r2SCAN run on CeZr2N4 in C2/m, monoclinic finished: volume = 13.2 Å³ per atom
r2SCAN+rVV10 run on Sr2Bi2O7 in Imma, orthorhombic finished: volume = 15.0 Å³ per atom
OFR2 run on Tc2Fe in I4/mmm, tetragonal finished: volume = 13.3 Å³ per atom
r2SCAN+U run on ferric molybdate in R-3c, rhombohedral finished: volume = 17.6 Å³ per atom
r2SCAN run on vanadium diantimonide in I4/mcm, tetragonal finished: volume = 21.4 Å³ per atom [measured: volume 20.18 Å³/atom (293 K, diffraction)]
HSE06 run on LiPb3SiSe4Br3 in P63, hexagonal finished: volume = 28.9 Å³ per atom
r2SCAN+rVV10 run on Sr4(CN2)N2 in Pnma, orthorhombic finished: volume = 18.4 Å³ per atom [measured: volume 18.72 Å³/atom (150 K, diffraction)]
r2SCAN run on ordered Sn0.125Si0.875 in P-43m, cubic finished: volume = 21.7 Å³ per atom